Compound  Symmetry  System  experiment  Theory  Remark  Result
Cd2Zn4SeTe5  P3m1, #156  -  -  PBEsol  doubtful: the gap is so narrow that the bands may be inverted  harmonic average of the effective mass of holes over crystal directions 0.171 m0
La3S4  Cmmm, #65  -  La3S4 (I-43d): Debye temperature = 227 K (calorimetric, low-temperature heat capacity)  PET-MAD-S 1.6 (machine-learned potential)  -  Hill shear modulus 27.66 GPa; E_VRH 69.95 GPa; polycrystalline Poisson's ratio ν (Hill average) 0.264; longitudinal wave velocity of the polycrystalline aggregate 4.441 km s⁻¹; v_t (polycrystal) 2.514 km s⁻¹; elastic Debye temperature θ_D 269.3 K
RhCo7  Fm-3m, #225  (001) in-plane biaxial strain of +4.5%, no out-of-plane cell relaxation  -  SOGGA  -  electronic density of states near the Fermi level (within about 0.2 eV) 1.274 states/eV per atom; electron spin polarization in an energy window around E_F -71.57 %; largest single-site spin moment (m_max) 1.834 μ_B
Co3PtCu2  Amm2, #38  -  -  EAM (force field)  -  V/N 11.6 Å^3/atom
GeSc4STe6  P-3m1, #164  -  -  HSE06  -  calculated smallest direct gap 1.343 eV
M'-LuTaO4  P2/c, #13  -1.5% biaxial strain parallel to (010)  unstrained LuTaO4 (P2/c): volume = 11.92 Å³/atom (diffraction)  r2SCAN  -  V/N 11.8 Å^3/atom
MnAs  Pnma, #62  -  -  SevenNet-l3i5 (machine-learned potential)  -  V/N 14.4 Å^3/atom
RhSn2  Cmce, #64  ε = +2% along [100], all other strain components zero  -  PBEsol+DMFT  -  largest long-lived d-shell local moment in the paramagnetic state 0.012 μ_B; maximum equal-time d-shell moment 1.132 μ_B; ratio of the quasiparticle effective mass to the band mass 1.040
La3V2O7  I4/mmm  -  -  PBEsol+DMFT  not the ground state  largest long-lived d-shell local moment in the paramagnetic state 2.214 μ_B; maximum equal-time d-shell moment 2.472 μ_B
Sn3SeTe2  I4/mmm  +0.5% uniaxial strain along [001]  -  MS-B86bl  -  V/N 30.6 Å^3/atom
Zr2IrGa3  R-3m, #166  -  -  PET-OMat-S (machine-learned potential)  without LO-TO splitting  highest Γ-point phonon frequency 290 1/cm
Ti2N2S  P-3m1, #164  -  -  r2SCAN  -  E_f -1.60 eV per atom